Calculated properties

compound	symmetry	system	functional	remark	result	expt.
CdZn3Se2Te2	R3m	-	HSE	-	unit-cell parameter a 4.268 Å; c-axis lattice parameter 41.82 Å; theoretical density 5.449 g/cm3; average nearest-neighbor distance 2.552 Å	-
Ta5Ga3	I4/mcm	-	r²SCAN	-	unit-cell parameter a 10.21 Å; c-axis lattice parameter 5.096 Å; theoretical density 13.92 g/cm3; average nearest-neighbor distance 2.667 Å	a = 10.22, c = 5.112 Å (single crystal, 293 K, single-crystal X-ray diffraction)
orthorhombic ordered NbW0.5Mo0.5Se4	No. 25	-	r²SCAN+D3(BJ)	-	unit-cell parameter a 3.379 Å; lattice parameter b 12.91 Å; c-axis lattice parameter 5.857 Å; theoretical density 7.131 g/cm3; average nearest-neighbor distance 2.558 Å	-
monoclinic ordered Mo0.25W0.75Rh2	No. 8	Imm2-ordered	r²SCAN	-	unit-cell parameter a 5.505 Å; lattice parameter b 8.747 Å; c-axis lattice parameter 7.230 Å; theoretical density 14.29 g/cm3; average nearest-neighbor distance 2.693 Å	-
monoclinic intermetallic TaRh	No. 11	-	r²SCAN	-	unit-cell parameter a 2.832 Å; lattice parameter b 4.582 Å; c-axis lattice parameter 4.911 Å; theoretical density 14.91 g/cm3; average nearest-neighbor distance 2.603 Å; angle β between the conventional lattice vectors a and c 97.05 deg	-
tetragonal Co4Al3Si (cobalt aluminum silicide)	No. 123	at 10 GPa	GGA-PBEsol	-	unit-cell parameter a 2.755 Å; c-axis lattice parameter 11.12 Å; theoretical density 6.781 g/cm3; average nearest-neighbor distance 2.371 Å	-
monoclinic intermetallic RhCu5	No. 12	-	r²SCAN	-	unit-cell parameter a 7.992 Å; lattice parameter b 3.664 Å; c-axis lattice parameter 5.122 Å; theoretical density 9.731 g/cm3; average nearest-neighbor distance 2.528 Å; angle β between the conventional lattice vectors a and c 106.8 deg	-
rhombohedral Al6Si5 (aluminum silicide)	No. 167	at 15 GPa	HSE	-	unit-cell parameter a 10.71 Å; c-axis lattice parameter 11.07 Å; theoretical density 2.741 g/cm3; average nearest-neighbor distance 2.348 Å; distance from silicon to the closest atom in its first coordination shell 2.296 Å; longest Si bond length in the first coordination shell 2.491 Å	-
monoclinic Cd2 K2 S1 Se1 Te1	No. 8	-	HSE	-	unit-cell parameter a 14.71 Å; lattice parameter b 4.465 Å; c-axis lattice parameter 8.142 Å; theoretical density 3.986 g/cm3; average nearest-neighbor distance 2.765 Å; angle β between the conventional lattice vectors a and c 122.5 deg	-
tetragonal As1 Ce1 Sb1	No. 129	-	GGA-PBEsol	-	unit-cell parameter a 4.174 Å; c-axis lattice parameter 8.417 Å; theoretical density 7.629 g/cm3; average nearest-neighbor distance 2.911 Å	-
Ru2CoPt4Cu	P4/mmm	-0.5% biaxial strain in the (001) plane	GGA-PBEsol	-	unit-cell parameter a 3.769 Å; c-axis lattice parameter 7.679 Å; theoretical density 16.82 g/cm3; average nearest-neighbor distance 2.665 Å; distance from cobalt to the closest atom in its first coordination shell 2.665 Å; longest Co bond length in the first coordination shell 2.675 Å	-
orthorhombic Zr3Ni4Ge4 (zirconium nickel germanide)	No. 71	biaxially strained by -1.2% in the (001) plane	r²SCAN	-	unit-cell parameter a 3.871 Å; lattice parameter b 6.422 Å; c-axis lattice parameter 13.04 Å; theoretical density 8.189 g/cm3; average nearest-neighbor distance 2.485 Å; distance from germanium to the closest atom in its first coordination shell 2.371 Å	-
triclinic Ba2 Na2 O2 S4 U1	No. 2	+2.4% uniaxial strain parallel to [001]	HSE	-	unit-cell parameter a 6.349 Å; lattice parameter b 6.767 Å; c-axis lattice parameter 6.993 Å; theoretical density 4.580 g/cm3; average nearest-neighbor distance 2.450 Å; distance from oxygen to the closest atom in its first coordination shell 1.848 Å	-
orthorhombic NbMoTi2O8 (niobium molybdenum titanium oxide)	No. 21	biaxially strained by -3% in the (001) plane	r²SCAN	-	unit-cell parameter a 5.329 Å; lattice parameter b 9.498 Å; c-axis lattice parameter 5.694 Å; theoretical density 4.755 g/cm3; average nearest-neighbor distance 1.964 Å; distance from niobium to the closest atom in its first coordination shell 1.950 Å	-
monoclinic intermetallic Ag2CuAu9	No. 12	-	GGA-PBEsol	doubtful: the k-mesh, or the interpolation on it, may be too coarse	unit-cell parameter a 13.91 Å; lattice parameter b 5.743 Å	-
orthorhombic Pd3Sb2 (palladium antimonide)	No. 72	-	r²SCAN	-	unit-cell parameter a 6.601 Å; lattice parameter b 10.91 Å; c-axis lattice parameter 5.314 Å; theoretical density 9.764 g/cm3; average nearest-neighbor distance 2.643 Å	-
tetragonal Cu2CrSe4 (copper chromium selenide)	No. 121	+1% uniaxial strain parallel to [001]	r²SCAN+rVV10	-	unit-cell parameter a 5.379 Å; c-axis lattice parameter 10.65 Å; theoretical density 5.335 g/cm3; average nearest-neighbor distance 2.293 Å; distance from copper to the closest atom in its first coordination shell 2.363 Å; longest Cu bond length in the first coordination shell 2.363 Å	-
monoclinic Ba4 I2 S1 Te1	No. 10	-	r²SCAN	-	unit-cell parameter a 8.358 Å; lattice parameter b 4.788 Å; c-axis lattice parameter 8.554 Å; theoretical density 4.931 g/cm3; average nearest-neighbor distance 3.314 Å	-
D019 Fe3Ga	-	parallel magnetic moments	GGA-PBEsol	-	unit-cell parameter a 5.094 Å; c-axis lattice parameter 4.111 Å; theoretical density 8.529 g/cm3; average nearest-neighbor distance 2.471 Å	-
InGa2BP4	R3m	-	r²SCAN	-	unit-cell parameter a 3.781 Å; c-axis lattice parameter 37.61 Å; theoretical density 4.161 g/cm3; average nearest-neighbor distance 2.243 Å	-
CuAsTe3	Cmc21	-	GGA-PBEsol	-	unit-cell parameter a 4.218 Å; lattice parameter b 18.61 Å; c-axis lattice parameter 6.948 Å; theoretical density 6.347 g/cm3; average nearest-neighbor distance 2.639 Å	-
hexagonal C1 Si1 Zr2	No. 194	-	r²SCAN	-	unit-cell parameter a 3.325 Å; c-axis lattice parameter 13.56 Å; theoretical density 5.695 g/cm3; average nearest-neighbor distance 2.446 Å	-
Sr4V3O10	I4/mmm	-	r²SCAN	not the ground state	unit-cell parameter a 3.838 Å; c-axis lattice parameter 27.97 Å; theoretical density 5.345 g/cm3; average nearest-neighbor distance 2.082 Å	-
triclinic As3 B4 Ga1 P1 Sb1	No. 1	biaxially strained by +2% in the (100) plane	r²SCAN	-	unit-cell parameter a 5.014 Å; lattice parameter b 6.226 Å; c-axis lattice parameter 6.239 Å; theoretical density 5.042 g/cm3; average nearest-neighbor distance 2.110 Å; distance from antimony to the closest atom in its first coordination shell 2.295 Å	-